Simulation summary

PBEsol+D3 run on SnSSe, sheet, two layers, parallel, Se over Sn (remark: doubtful) finished: IP = 6.30 eV
DFT (PBE) run on platinum finished: volume = 15.6 Å^3/atom; vs measured: volume = 15.09 Å³/atom (diffraction)
DFT-LDA run on copper indium oxide (P3m1, no. 156) (remark: doubtful: it includes the strain energy of another functional's geometry) finished: enthalpy of formation = -1.00 eV/atom
PBE+D3(BJ) run on nickel(II) bromide, freestanding sheet, 2L, parallel, top-layer Br over bottom-layer Ni finished: lattice parameter along the a axis = 3.639 Å, mean nearest-neighbour distance = 2.530 Å, vertical height h between the lowest and highest atoms = 8.900 Å, interlayer separation d (center to center) = 6.075 Å
DFT (PBEsol) run on In3AlPNSb2 (Pmm2, no. 25), 2/2 superlattice finished: enthalpy of formation = 0.04 eV/atom
DFT (r2SCAN) run on Nb2CN (P-6m2, no. 187), 3/3 superlattice finished: D_calc = 7.853 g/cc, mean nearest-neighbour distance = 2.226 Å, lattice parameter along the a axis = 3.004 Å, c lattice constant = 17.19 Å, mean interatomic distance between nitrogen and its 6 nearest neighbouring atoms = 2.252 Å, mean interatomic distance between carbon and its 6 nearest neighbouring atoms = 2.248 Å
DFT (PBE) run on 4H-zinc selenide (P6_3mc, no. 186) finished: D_calc = 5.077 g/cc, mean nearest-neighbour distance = 2.483 Å, lattice parameter along the a axis = 4.054 Å, c lattice constant = 13.27 Å, mean interatomic distance between selenium and its 4 nearest neighbouring atoms = 2.484 Å; vs measured: ZnSe (F-43m): density = 5.26 g/cm³ (theoretical density)
DFT-LDA run on tantalum tin antimonide (Ta6SnSb) (F4_132, no. 210), 2/2 superlattice finished: volume = 17.8 Å^3/atom
DFT (PBEsol) run on Al3Ga3P2As2Sb2 (Pm, no. 6), 1/1 superlattice finished: mean interatomic distance between gallium and its 4 nearest neighbouring atoms = 2.496 Å, mean interatomic distance between aluminum and its 4 nearest neighbouring atoms = 2.498 Å
HSE06@PBE run on ordered GaTe0.5Se0.5, freestanding sheet, 2L, parallel, top-layer Te over bottom-layer Se finished: calculated band-gap energy = 1.60 eV
DFT (PBEsol) run on titanium vanadium oxide (TiVO4) (Pnc2, no. 30) finished: net spin moment = 0.17 μB/atom
DFT-LDA run on NbWMo2C2Si2 (P3m1, no. 156), 1/1 superlattice (remark: doubtful: it includes the strain energy of another functional's geometry) finished: enthalpy of formation = -0.17 eV/atom
DFT (PBEsol) run on ZrIr2 (Fd-3m) finished: enthalpy of formation = -0.69 eV/atom
PBE+D3 run on indium monotelluride, freestanding sheet, two monolayers stacked with a 180° twist, tellurium over hollow sites finished: calculated band-gap energy = 0.97 eV
DFT (PBEsol) run on tantalum disulfide, freestanding sheet, bilayer, one layer rotated by 180°, S directly above Ta finished: density of electronic states g(E) within roughly 0.2 eV on either side of the Fermi level = 0.744 states/eV per atom
PBE+D2 run on molybdenum diselenide, freestanding sheet, two monolayers stacked with a 180° twist, selenium over hollow sites finished: bilayer E_bind per unit area = 0.336 J m⁻²
DFT (PBEsol) run on Sn2SSe (P4/mmm) finished: enthalpy of formation = -0.48 eV/atom
PET-OMat-S (machine-learned potential) run on TaVNb2N4 (Pmm2), 1 + 1 superlattice finished: polycrystalline shear modulus in the Voigt-Reuss-Hill approximation = 212.9 GPa, VRH-averaged elastic modulus E = 523.9 GPa
rev-vdW-DF2 run on vanadium ditelluride, freestanding sheet, bilayer, 180° twist, Te on top of Te finished: lattice parameter along the a axis = 3.574 Å, mean nearest-neighbour distance = 2.707 Å, vertical height h between the lowest and highest atoms = 11.05 Å, interlayer separation d (center to center) = 7.540 Å
HSE06@PBE run on palladium diarsenide (C2/c, no. 15) (remark: doubtful: the k-points may have missed a band edge, or a crossing of bands) finished: calculated band-gap energy = 0.63 eV
PBE+D3(BJ) run on BiSbSe2Te, freestanding sheet, bilayer, one layer rotated by 180°, Se directly above Sb finished: calculated direct band gap = 0.635 eV
PBE+D3(BJ)+SOC run on GaCBr, freestanding sheet (remark: doubtful) finished: density of electronic states g(E) within roughly 0.2 eV on either side of the Fermi level = 0.135 states/eV per atom
PET-OMAD-S (machine-learned potential) run on ordered KSn0.5Ge0.5Sb (P3m1, no. 156), 2/2 superlattice finished: polycrystalline shear modulus in the Voigt-Reuss-Hill approximation = 14.15 GPa, VRH-averaged elastic modulus E = 35.26 GPa, VRH Poisson's ratio = 0.246, longitudinal acoustic velocity (polycrystalline average) = 3.145 km s⁻¹, isotropic aggregate VS = 1.826 km s⁻¹, θD from the mean sound velocity = 187.2 K
DFT-LDA run on tin diselenide, freestanding sheet, 2L, parallel, top-layer Se over bottom-layer Sn finished: bilayer E_bind per unit area = 0.161 J m⁻²